First-principles data

rev-vdW-DF2 predicts that CaSeS (Cmcm, #63) has a frequency of the lowest Γ-point optical mode (negative values denote imaginary frequencies) of -43.96 1/cm.
SCAN+rVV10 predicts that ScIn3N4 (P-43m, #215) has a mean atomic volume of 15 Å³/atom.
HSE06 predicts that AgZn5 (P-62m, #189) has an enthalpy of formation of 0.0 eV/atom.
WC predicts that SrTiO3 (R-3) (+3% biaxial strain in the (10-10) plane) has a calculated minimum direct band gap of 3.585 eV. In experiments on unstrained SrTiO3 (Pm-3m), the smallest direct gap is 3.85 eV (spectroscopic ellipsometry at room temperature).
r2SCAN gives Ba2CN2BrCl (Cm, #8) a mean atomic volume of 26 Å³/atom.
PET-OMat-S (machine-learned potential) predicts that Cu2C (Fm-3m, #225) has a shear modulus (VRH average) of 76.23 GPa, a polycrystalline Young's modulus (Hill) of 200.4 GPa, an elastic stiffness constant C11 of 340.7 GPa, an elastic stiffness constant C12 of 99.29 GPa, an elastic stiffness constant C44 of 55.55 GPa and a Poisson's ratio (Voigt–Reuss–Hill average) of 0.314.
PBEsol predicts that Li2Be2PSb (P4mm) has an elastic Debye temperature θD of 380.2 K.
HSE06 predicts that wurtzite BeTe (P63mc) (remark: doubtful: it includes the strain energy of another functional's geometry) has an enthalpy of formation of -0.5 eV/atom.
HSE06 predicts that NaRhCl6 (R-3) has an elastic stiffness constant C11 of 25.16 GPa, an elastic stiffness constant C12 of 11.45 GPa, an elastic stiffness constant C13 of 9.93 GPa, an elastic stiffness constant C33 of 35.01 GPa and an elastic stiffness constant C44 of 3.15 GPa.
r2SCAN predicts that YCuSnSe2S (Cc, #9) (+2.4% biaxial strain in the (100) plane, other dimensions held) has a mean nearest-neighbour distance of 2.497 angstrom, a minimum distance from Cu to its nearest neighbors of 2.318 angstrom and a maximum distance from Cu to its first-shell neighbors of 2.603 angstrom.
r2SCAN+SOC predicts that W2TaVC4 (R-3m, #166) has a mean atomic volume of 10 Å³/atom.
PBEsol predicts that Cd2Zn2Se3Te (Pm, #6) (remark: doubtful) has an average high-frequency dielectric constant of 7.957 and a mean long-wavelength refractive index of 2.821.